Calculated properties

LaO2Y [R-3m] by r2SCAN meta-GGA → elastic tensor component C44 42.46 GPa, Hill-averaged Poisson ratio 0.308, longitudinal acoustic velocity (polycrystalline average) 5.524 km/s, speed of sound (shear waves, polycrystal) 2.908 km/s, θ_D^el 351.5 K
WC-type NNb [P-6m2], at 5 GPa by PET-OMAD-S (machine-learned potential) → elastic tensor component C44 195.7 GPa, Hill-averaged Poisson ratio 0.245, longitudinal acoustic velocity (polycrystalline average) 8.275 km/s, speed of sound (shear waves, polycrystal) 4.811 km/s, θ_D^el 726.0 K [experimental value: NNb (hexagonal epsilon-NNb, P63/mmc) at ambient pressure: Poisson's ratio 0.272 (ceramic, 300 K, ultrasonic interferometry), longitudinal speed of sound 8.77 km/s (ceramic, 300 K, ultrasonic interferometry), transverse speed of sound 4.91 km/s (ceramic, 300 K, ultrasonic interferometry); NNb (phase not stated) at ambient pressure: Debye temperature 309 K]
ZrAgZn2 [Fm-3m] by DFT (PBEsol) → elastic tensor component C44 62.35 GPa, Hill-averaged Poisson ratio 0.331, longitudinal acoustic velocity (polycrystalline average) 4.627 km/s, speed of sound (shear waves, polycrystal) 2.327 km/s, θ_D^el 306.9 K
Co3RuGeSi3 [R3] by PET-OMat-S (machine-learned potential) → elastic tensor component C44 95.04 GPa, Hill-averaged Poisson ratio 0.294, longitudinal acoustic velocity (polycrystalline average) 6.505 km/s, speed of sound (shear waves, polycrystal) 3.514 km/s, θ_D^el 511.6 K
B3InN4 [P-43m] by GFN1-xTB (tight binding) → elastic tensor component C44 142.6 GPa, Hill-averaged Poisson ratio 0.287, hardness (Vickers, empirical estimate) 18.66 GPa, longitudinal acoustic velocity (polycrystalline average) 8.971 km/s, speed of sound (shear waves, polycrystal) 4.901 km/s, θ_D^el 806.9 K
NiRhScZn [F-43m] by HSE06 hybrid DFT → elastic tensor component C44 74.66 GPa, Hill-averaged Poisson ratio 0.375
Al2As2InP [I-4m2] by PET-MAD-S 1.6 (machine-learned potential) → elastic tensor component C44 48.42 GPa, Hill-averaged Poisson ratio 0.266, hardness (Vickers, empirical estimate) 5.594 GPa, longitudinal acoustic velocity (polycrystalline average) 5.344 km/s, speed of sound (shear waves, polycrystal) 3.017 km/s, θ_D^el 347.5 K
ScMo2Si2 [P4/mbm] by PET-MAD-S 1.6 (machine-learned potential) → elastic tensor component C44 105.6 GPa, Hill-averaged Poisson ratio 0.256, longitudinal acoustic velocity (polycrystalline average) 6.958 km/s, speed of sound (shear waves, polycrystal) 3.986 km/s, θ_D^el 532.3 K
Al3Co2 [P-3m1] by PET-OMat-S (machine-learned potential) → elastic tensor component C44 72.27 GPa, Hill-averaged Poisson ratio 0.268, longitudinal acoustic velocity (polycrystalline average) 6.988 km/s, speed of sound (shear waves, polycrystal) 3.937 km/s, θ_D^el 545.4 K
SeTe7Zn8 [P-4m2] by PET-OMat-S (machine-learned potential) → elastic tensor component C44 28.53 GPa, Hill-averaged Poisson ratio 0.298, longitudinal acoustic velocity (polycrystalline average) 3.638 km/s, speed of sound (shear waves, polycrystal) 1.953 km/s, θ_D^el 211.8 K
AgO2Pb [P4/mmm] by MACE-MPA-0 (machine-learned potential) → elastic tensor component C44 13.79 GPa, Hill-averaged Poisson ratio 0.318, longitudinal acoustic velocity (polycrystalline average) 3.638 km/s, speed of sound (shear waves, polycrystal) 1.880 km/s, θ_D^el 249.7 K
HfPdIn2 [P4/mmm] by PET-MAD-S 1.6 (machine-learned potential) → elastic tensor component C44 63.74 GPa, Hill-averaged Poisson ratio 0.326, longitudinal acoustic velocity (polycrystalline average) 3.703 km/s, speed of sound (shear waves, polycrystal) 1.882 km/s, θ_D^el 233.9 K
Cd3Mg2S3Se2 [R3m] by PET-MAD-S 1.6+D3(BJ) (machine-learned potential) → elastic tensor component C44 15.23 GPa, Hill-averaged Poisson ratio 0.361, longitudinal acoustic velocity (polycrystalline average) 4.319 km/s, speed of sound (shear waves, polycrystal) 2.011 km/s, θ_D^el 230.0 K
NbCoNiSi2 [I-4m2] by PET-OMat-S (machine-learned potential) → elastic tensor component C44 90.51 GPa, Hill-averaged Poisson ratio 0.301, longitudinal acoustic velocity (polycrystalline average) 6.733 km/s, speed of sound (shear waves, polycrystal) 3.594 km/s, θ_D^el 509.2 K
GaNiSn [F-43m] by DFT (PBEsol) → elastic tensor component C44 42.88 GPa, Hill-averaged Poisson ratio 0.319, longitudinal acoustic velocity (polycrystalline average) 4.481 km/s, speed of sound (shear waves, polycrystal) 2.313 km/s, θ_D^el 299.4 K
Hg3Se2Te [P3m1] by optPBE-vdW → elastic tensor component C44 9.29 GPa, Hill-averaged Poisson ratio 0.371, longitudinal acoustic velocity (polycrystalline average) 2.660 km/s, speed of sound (shear waves, polycrystal) 1.204 km/s, θ_D^el 125.6 K
Ga2In3P2Sb3 [R3m] by DFT-LDA → elastic tensor component C44 25.78 GPa, Hill-averaged Poisson ratio 0.292, hardness (Vickers, empirical estimate) 4.087 GPa, longitudinal acoustic velocity (polycrystalline average) 4.120 km/s, speed of sound (shear waves, polycrystal) 2.232 km/s, θ_D^el 244.7 K
Ge2HfTe2Ti [P4mm] by DFT (PBEsol) → elastic tensor component C44 80.60 GPa, Hill-averaged Poisson ratio 0.226, longitudinal acoustic velocity (polycrystalline average) 4.691 km/s, speed of sound (shear waves, polycrystal) 2.791 km/s, θ_D^el 340.4 K
BaAuIn5 [P4/mmm] by HSE06 hybrid DFT → elastic tensor component C44 17.72 GPa, Hill-averaged Poisson ratio 0.287, longitudinal acoustic velocity (polycrystalline average) 3.014 km/s, speed of sound (shear waves, polycrystal) 1.647 km/s, θ_D^el 181.0 K
HfPtZr [P4/nmm] by PET-OMat-S (machine-learned potential) → elastic tensor component C44 65.66 GPa, Hill-averaged Poisson ratio 0.342, longitudinal acoustic velocity (polycrystalline average) 4.027 km/s, speed of sound (shear waves, polycrystal) 1.973 km/s, θ_D^el 244.0 K
MgZr3 [P-6m2] by EAM (force field) → elastic tensor component C44 30.82 GPa, Hill-averaged Poisson ratio 0.345, longitudinal acoustic velocity (polycrystalline average) 4.970 km/s, speed of sound (shear waves, polycrystal) 2.416 km/s, θ_D^el 285.7 K
GeMgZr2 [P4/mmm] by PET-MAD-S 1.6 (machine-learned potential) → elastic tensor component C44 68.23 GPa, Hill-averaged Poisson ratio 0.304, longitudinal acoustic velocity (polycrystalline average) 4.872 km/s, speed of sound (shear waves, polycrystal) 2.586 km/s, θ_D^el 319.0 K
BIn3P4 [P-4m2] by GFN1-xTB (tight binding) → elastic tensor component C44 29.06 GPa, Hill-averaged Poisson ratio 0.355, hardness (Vickers, empirical estimate) 3.925 GPa, longitudinal acoustic velocity (polycrystalline average) 5.136 km/s, speed of sound (shear waves, polycrystal) 2.434 km/s, θ_D^el 288.1 K
IrMoPt [I4mm] by PET-OMAD-S (machine-learned potential) → elastic tensor component C44 145.8 GPa, Hill-averaged Poisson ratio 0.298, longitudinal acoustic velocity (polycrystalline average) 5.067 km/s, speed of sound (shear waves, polycrystal) 2.720 km/s, θ_D^el 369.3 K